{"formula": "Gd3Ni5Al19", "sg": "Cmcm", "expt.": "volume = 16.41 Å³/atom (diffraction)", "xc": "r2SCAN meta-GGA", "volume [Å³/atom]": 16.1}
{"formula": "Ta2NiAs", "sg": "Amm2", "xc": "r2SCAN meta-GGA", "states at the Fermi level [per eV per atom]": 0.43}
{"formula": "Zr3Pt2CuAl3", "sg": "P-62m", "xc": "r2SCAN meta-GGA", "absorption of a small sphere in water (400 to 700 nm) [μm²/μm³]": 15, "absorption of a small sphere in water (700 to 1350 nm) [μm²/μm³]": 3.7}
{"formula": "Ba2CuPO", "sg": "P21/m", "xc": "HSE06 hybrid DFT", "calculated least direct gap [eV]": 1.33, "calculated band gap with spin-orbit coupling [eV]": 1.33}
{"formula": "Hg(SeH)I", "sg": "R3m", "xc": "r2SCAN+rVV10", "calculated band gap [eV]": 0.00}
{"formula": "Ta5Ga4", "sg": "P6_3/mcm", "xc": "r2SCAN meta-GGA", "mean interband ε2 from 800 to 2500 nm": 38}
{"formula": "C16H14CuIN2S3", "sg": "P-1", "xc": "r2SCAN+rVV10", "nearest neighbours (H–C) [Å]": 1.08, "nearest neighbours (N–C) [Å]": 1.34, "nearest neighbours (C–C) [Å]": 1.37, "nearest neighbours (C–S) [Å]": 1.71, "nearest neighbours (N–Cu) [Å]": 1.98, "nearest neighbours (Cu–I) [Å]": 2.61}
{"formula": "Zr6CoBi2", "sg": "P-62m", "xc": "r2SCAN meta-GGA", "interband ε2 (0.5 eV)": 49, "interband ε2 (0.75 eV)": 32, "interband ε2 (1 eV)": 29, "interband ε2 (1.25 eV)": 32, "interband ε2 (1.5 eV)": 27, "interband ε2 (2 eV)": 20}
{"formula": "MgNi2Cl6", "sg": "C2/m", "xc": "HSE06 hybrid DFT", "sizes of the largest moments within atomic spheres (Ni) [μB]": 1.68, "sizes of the largest moments within atomic spheres (Cl) [μB]": 0.14}
{"formula": "Sc2MoC2", "sg": "C2/c", "xc": "r2SCAN meta-GGA", "mean interband ε2 from 800 to 2500 nm": 26}
{"formula": "ScZr2Mn9", "sg": "C2", "xc": "r2SCAN meta-GGA", "plasma frequency [eV]": 0.87, "rms Fermi velocity [×10⁵ m/s]": 0.86, "resistivity times mean free path [×10⁻¹⁶ Ω m²]": 62.8, "lowest plasma frequency [eV]": 0.83, "highest plasma frequency [eV]": 0.92, "resistivity times mean free path along best axis [×10⁻¹⁶ Ω m²]": 57.9}
{"formula": "RbK3Au2Bi2", "sg": "Pm", "xc": "r2SCAN+rVV10", "electrons per atom (filled shells, Rb 4p)": 6.0, "band centre from the valence band top (filled shells, Rb 4p) [eV]": -12.09, "electrons per atom (filled shells, K 3p)": 6.0, "band centre from the valence band top (filled shells, K 3p) [eV]": -14.86, "electrons per atom (filled shells, Au 5d)": 9.8, "band centre from the valence band top (filled shells, Au 5d) [eV]": -3.60}
{"formula": "FeVAsO6", "sg": "P4_2nm", "xc": "r2SCAN+U shifted to the HSE06 gap", "refractive index at long wavelengths": 2.34, "electronic permittivity": 5.48, "refractive index at 589 nm": 2.47, "birefringence at long wavelengths": 0.130, "birefringence at 589 nm": 0.142, "Abbe number": 13}
{"formula": "MoO2-type technetium(IV) oxide", "xc": "r2SCAN meta-GGA", "mean Bader basin volume (Tc) [Å³]": 10.3, "mean Bader basin volume (O) [Å³]": 11.1}
{"formula": "Cs3Tl2MgBr9", "sg": "P-3m1", "xc": "r2SCAN+rVV10", "sunlight absorbed by an opaque piece [%]": 83, "daylight through a 10 nm film [%]": 82, "width of hyperbolic range [eV]": 0.00, "mean interband ε2 from 800 to 2500 nm": 4.6}
{"formula": "Cu2CoGeSe4", "sg": "I-4", "xc": "r2SCAN meta-GGA", "electrons per atom (filled shells, Cu 3d)": 9.7, "band centre from the valence band top (filled shells, Cu 3d) [eV]": -2.07, "electrons per atom (filled shells, Co 3d)": 7.5, "band centre from the valence band top (filled shells, Co 3d) [eV]": -2.78, "electrons per atom (filled shells, Ge 4s)": 1.4, "band centre from the valence band top (filled shells, Ge 4s) [eV]": -9.90}